DyVO4 (I41/a), (001) surface, 5.6 Å film
functional: HSE06 hybrid DFT
largest atomic spin magnetic moment: 4.908 μB

rhombohedral bismuth ferrite
functional: revTPSS
largest atomic spin magnetic moment: 3.764 μB
expt.: ordered moment = 3.7 μB (perovskite, for Fe, neutron diffraction)

Zn₂MnN₃(100) surface (Cmc2₁, no. 36), 14.1 Å film
functional: HSE03
remark: not the ground state
largest atomic spin magnetic moment: 1.975 μB

lead iron tantalate (I4/m, no. 87)
functional: DFT (PBEsol)
remark: not the ground state
largest atomic spin magnetic moment: 3.920 μB
expt.: Pb2FeTaO6 (alloy, R3m): ordered moment = 3.08 μB (for Fe, 10 K, neutron powder diffraction)

nickel metavanadate(010) surface (Amm2, no. 38), 10.7 Å film
functional: r2SCAN meta-GGA
largest atomic spin magnetic moment: 1.639 μB

GaMoO₄ (I4₁md, no. 109)
functional: r2SCAN meta-GGA
largest atomic spin magnetic moment: 0.611 μB

MnFrSb (P4/nmm, no. 129)
functional: r2SCAN meta-GGA
largest atomic spin magnetic moment: 4.417 μB

Fe₄EuSb₁₂ (Im3̄, no. 204), Mn on the Fe site, 1 in 8
functional: DFT (PBEsol)
remark: not the ground state
largest atomic spin magnetic moment: 6.815 μB

CsCrSe2 (R-3m)
functional: r2SCAN+rVV10
largest atomic spin magnetic moment: 3.160 μB

IrBa₃O₆ (C2/m, no. 12)
functional: HSE06 hybrid DFT
remark: not the ground state
largest atomic spin magnetic moment: 1.482 μB

ULi₃O₄(100) surface (I4/mmm, no. 139), 4.4 Å film
functional: r2SCAN meta-GGA
largest atomic spin magnetic moment: 1.090 μB

GaCrS₃ (Cmc2₁, no. 36)
functional: HSE06 hybrid DFT
largest atomic spin magnetic moment: 3.054 μB

Pt₂CoO₆(101̄1) surface (P3̄1m, no. 162), 12.0 Å film
functional: HISS
largest atomic spin magnetic moment: 3.230 μB

GaPd₂Mn, (100)-oriented slab, about 8 Å thick ({110} on the underlying tetragonal axes)
functional: r2SCAN meta-GGA
largest atomic spin magnetic moment: 4.497 μB

manganese disulfide, atomically thin sheet
functional: DFT-LDA
remark: doubtful: the moment doesn't fit the electron count, so bands are partly filled on this k-mesh
largest atomic spin magnetic moment: 2.916 μB

TiNi7 (Fm-3m)
functional: HSE06 hybrid DFT
largest atomic spin magnetic moment: 1.283 μB

NiRb₃O₂ (P4₂/mnm, no. 136)
functional: r2SCAN meta-GGA
largest atomic spin magnetic moment: 0.847 μB

Rb2RhCo2S4 (Fmmm), (110) surface, 7.4 Å film
functional: r2SCAN+rVV10
largest atomic spin magnetic moment: 1.756 μB

iridium tetrafluoride(010) surface (Fdd2, no. 43), 9.5 Å film
functional: HSE06 hybrid DFT
largest atomic spin magnetic moment: 1.558 μB

SnIn₄O₈ (C2/m, no. 12), neutral In-site vacancy (4-fold site), 26-atom cell
functional: r2SCAN meta-GGA
remark: doubtful
largest atomic spin magnetic moment: 0.735 μB

CoS2O6F2 (P-3)
functional: SOGGA
largest atomic spin magnetic moment: 2.640 μB

ZnSc₃N₂ (P6₃/mmc, no. 194), Co on the Zn site, 1 in 8
functional: HISS
largest atomic spin magnetic moment: 2.245 μB

diamond (carbon), Be at a substitutional site, 1 in 54
functional: mBJ
largest atomic spin magnetic moment: 0.310 μB

sodium uranate(V) (Pnma, no. 62)
functional: DFT (PBEsol)
largest atomic spin magnetic moment: 0.840 μB
expt.: ordered moment = 0.2 μB (for U, roughly, at a low temperature, by neutron diffraction, on a powder)